LaGaSe2 [P2_1] by DFT-r2SCAN => hole mass (harmonic mean over directions) 0.648 m_e, shear modulus (Hill average) 33.32 GPa, Young's modulus (Hill average) 82.89 GPa, Poisson's ratio (Hill average) 0.244, longitudinal speed of sound in a polycrystal 4.038 km/s
ordered In0.5Ga0.5S [P2_1/m], +0.8% isotropic strain within the (010) plane by DFT-r2SCAN => lowest optical phonon at the zone centre (negative if imaginary) 35.44 cm⁻¹
BaNb2F6 [P-31m] by DFT-PBEsol => volume 15 Å³ per atom
LaScMo10 [I4/mmm] by optB88-vdW (remark: doubtful: it includes the strain energy of another functional's geometry) => energy of mixing from ScMo5 and LaMo5 in the P4/mmm structure 13.88 meV/atom
ordered In0.8Al0.2P [I-4m2] by DFT-PBEsol => elastic constant C13 55.55 GPa, elastic constant C33 98.79 GPa, elastic constant C44 45.37 GPa, Poisson's ratio (Hill average) 0.290, Vickers hardness (empirical estimate) 5.194 GPa, longitudinal speed of sound in a polycrystal 5.156 km/s
TiRuPtAl [I-4m2] by DFT-r2SCAN => volume 14 Å³ per atom
HgBi2F8 [C2/m] by DFT-HSE06 => calculated band gap 4.8 eV
ordered Sc0.75Al0.25N [I4/mmm], +1% isotropic strain within the (001) plane by mBEEF => volume 11 Å³ per atom
Ga4AlAs4N [P1] by DFT-HSE06 => calculated band gap 1.4 eV
Cu2TiBr6 [R-3] by r²SCAN+rVV10 => calculated band gap 0.7 eV
ordered Sc0.5In0.5N [C2/m] by EV93 => electron effective mass 0.49 electron masses
Sc2MnAuC [P4/mmm] by DFT-PBEsol (remark: not the ground state; doubtful: the cells may be in different spin or electronic states, so their differences needn't come from the stated change; without LO-TO splitting) => highest zone-center phonon 769 cm⁻¹
CaSc2ZrO6 [R3] by rigid-ion Morse (force field) => volume 13 Å³ per atom
Sr3ZnO4 [Cmmm] by DFT-r2SCAN => density 5.211 g/cm³, mean distance to the nearest neighbour 2.372 Å, lattice constant a 6.963 Å, lattice constant b 10.47 Å, lattice constant c 3.429 Å, mean distance from the Sr site to its 6 nearest neighbours 2.532 Å
ordered Mg0.75Hg0.25Se [R-3m] by GW (G0W0 from r²SCAN) => calculated band gap 1.0 eV
Nb2O5 [C2/m], -0.8% [100] uniaxial strain by DFT-r2SCAN => volume 17 Å³ per atom; vs experiment: unstrained Nb2O5 (C2/m): volume = 14.64 Å³/atom (diffraction)
PbCd2SSe2 [P-3m1] by PET-MAD-S 1.6 (machine-learned potential) => lowest optical phonon at the zone centre (negative if imaginary) 52.82 cm⁻¹
Na2PdH6 [Fm-3m], +3% [001] uniaxial strain by DFT-r2SCAN => density 2.697 g/cm³, mean distance to the nearest neighbour 1.833 Å, shortest distance from H to its first shell of neighbours 1.623 Å, longest distance from H to its first shell of neighbours 1.624 Å, mean transverse strain -0.670 %
Sn2ZnN [P6_3/mmc], lattice fixed to that of Ti2ZnN by DFT-r2SCAN => density of states within about 0.2 eV of the Fermi level 0.298 states/eV per atom
LiInGe2O6 [R3] by SevenNet-0 (machine-learned potential) => formation energy -1.7 eV per atom
InNiSn [P4/nmm] by DFT-r2SCAN => formation energy -0.1 eV per atom
DyTi2Co2 [I4/mmm] by SevenNet-0 (machine-learned potential) (remark: doubtful: it relaxed to a cell whose proportions differ from the given one's by over 8%; without LO-TO splitting) => highest zone-center phonon 236 cm⁻¹
MnFe2Zn4 [R-3m] by DFT-PBEsol => magnetic moment 0.8 μB per atom
BeHg3Te3S [R3m] by optB88-vdW (remark: doubtful: the gap is so narrow that the bands may be inverted) => hole mass (harmonic mean over directions) 0.089 m_e